First-principles data

Mn<sub>2</sub>CuNiIn<sub>8</sub> (P422, tetragonal) by MACE-MPA-0 (machine-learned potential) -> min. optical phonon freq. at Γ (imag. as negative) 41.27 cm^-1
quartz-type gallium(III) arsenate, -2.4% [11-20] uniaxial strain by PBEsol (remark: doubtful) -> directional harmonic mean hole mass ⟨1/m<sub>h</sub>*⟩⁻¹ 5.162 mₑ
Nb<sub>6</sub>CP<sub>5</sub> (P2/m, monoclinic), P = 6 GPa by PBEsol -> D(E) averaged from about 0.4 eV below to about 0.4 eV above E<sub>F</sub> 0.557 states/eV per atom
YPbPS (P4/mmm), -1.5% biaxial strain in the (001) plane by r2SCAN+rVV10 (remark: doubtful) -> D(E) averaged from about 0.2 eV below to about 0.2 eV above E<sub>F</sub> 0.039 states/eV per atom
monoclinic hafnium(IV) oxide (P2<sub>1</sub>/c, monoclinic) by MACE-MPA-0+D3(BJ) (machine-learned potential) -> modulus of rigidity (Hill average) 89.64 GPa, VRH Young's modulus 233.2 GPa, E − E<sub>fluorite</sub> -55.07 meV/atom, Hill-averaged Poisson ratio 0.301, longitudinal wave velocity of the polycrystalline aggregate 5.588 km/s, shear sound speed (polycrystalline) 2.983 km/s [experimental value: shear modulus = 109.2 GPa (powder, sonic resonance at room temperature), Young's modulus = 240 GPa (monoclinic, 298 K); HfO2 (phase not stated): Poisson's ratio = 0.25 (bulk value)]
ZrMnAl (Amm2, orthorhombic) by PBE -> calculated band gap on the k-point mesh, which may exceed the true gap (0 if below 0.1 eV) 0.00 eV
Ru<sub>2</sub>ZrN<sub>3</sub> (P-3m1, trigonal) by PBE -> calculated band gap 0.00 eV
InGa<sub>3</sub>N<sub>4</sub> (P3m1, trigonal), -0.5% (0001) biaxial strain by PBEsol -> atomic volume 12.3 A^3/atom
Mg<sub>3</sub>ZnCd<sub>2</sub>S<sub>3</sub>Se<sub>3</sub> (Cm, monoclinic), -1.5% [010] uniaxial strain by PBE -> atomic volume 25.1 A^3/atom
YSc<sub>3</sub>GaN<sub>5</sub> (R3m, rhombohedral), same cell size and shape as YSc<sub>3</sub>InN<sub>5</sub> by PBE (remark: without LO-TO splitting) -> highest phonon wavenumber at q = 0 (without LO–TO splitting) 585 cm^-1
CoNi5O6 (P-3m1) by PBEsol (remark: doubtful) -> heat of formation -0.63 eV atom⁻¹
Ga<sub>2</sub>S<sub>2</sub>Te (I4<sub>1</sub>md, tetragonal) by TPSS -> effective mass of electrons 0.44 mₑ
AlNO<sub>4</sub> (P3<sub>1</sub>21, trigonal) by PBE -> calculated band gap 5.60 eV
FeCoPtRh (Pmmm, orthorhombic) by SevenNet-0 (machine-learned potential) -> min. optical phonon freq. at Γ (imag. as negative) 80.85 cm^-1
ZrNb2TiSi4 (Pmm2) by PBE -> atomic volume 16.2 A^3/atom
Li<sub>2</sub>H<sub>2</sub>SeO<sub>5</sub> (P2<sub>1</sub>, monoclinic), -1.6% [001] uniaxial strain by PBEsol -> length of lattice vector a 5.647 Å, cell length b 4.957 Å, unit cell dimension c 8.313 Å, ρ<sub>calc</sub> 2.603 g cm⁻³, average nearest-neighbour interatomic distance 1.514 Å, shortest H–neighbor distance in the first coordination shell 0.992 Å [experimental value: Li2H2SeO5 (P21): a = 5.586, b = 5.009, c = 8.435 Å (single crystal, 100 K, single-crystal X-ray diffraction, on the paper's own axes); unstrained Li2H2SeO5 (monoclinic, P21): density = 2.56 g/cm³]
KBa<sub>3</sub>Cr<sub>8</sub>As<sub>8</sub> (P-1, triclinic) by PBE -> net spin moment 0.00 μB per atom
Sc<sub>2</sub>Se<sub>2</sub>Te, free-standing 2D crystal by r2SCAN -> min. optical phonon freq. at Γ (imag. as negative) 59.13 cm^-1
WMoS<sub>2</sub>Se<sub>2</sub> (Pm, monoclinic), -1% (001) biaxial strain by PBE+D3(BJ) -> length of lattice vector a 5.504 Å, cell length b 3.182 Å, unit cell dimension c 12.56 Å, ρ<sub>calc</sub> 7.574 g cm⁻³, average nearest-neighbour interatomic distance 2.438 Å, shortest Mo–neighbor distance in the first coordination shell 2.395 Å
La<sub>4</sub>AgAuCu<sub>2</sub>Se<sub>8</sub> (P2, monoclinic), +3% [010] uniaxial strain by PBEsol -> atomic volume 23.6 A^3/atom
MnP (P63/mmc), on the lattice of MnAs by r2SCAN -> D(E) averaged from about 0.2 eV below to about 0.2 eV above E<sub>F</sub> 0.491 states/eV per atom, ⟨v<sub>F</sub>⟩ 4.608 10⁵ m/s, spin polarization near E<sub>F</sub> 8.68 %, highest spin magnetic moment among all atomic sites 3.337 μB [experimental value: unstrained MnP (Pnma): ordered moment = 1.3 μB (for Mn)]
InGaAl₂N₄ (Pm) by r2SCAN -> directional harmonic mean hole mass ⟨1/m<sub>h</sub>*⟩⁻¹ 1.047 mₑ
palladium monogermanide (PdGe) (F-43m, cubic) by PBE -> atomic volume 22.3 A^3/atom [experimental value: PdGe (Pnma): volume = 15.75 Å³/atom (diffraction)]
GaAl<sub>2</sub>N<sub>3</sub> (P3m1, trigonal), [11-20]–[1-100] shear strain: +4.5% by PBEsol (remark: without LO-TO splitting) -> highest phonon wavenumber at q = 0 (without LO–TO splitting) 774 cm^-1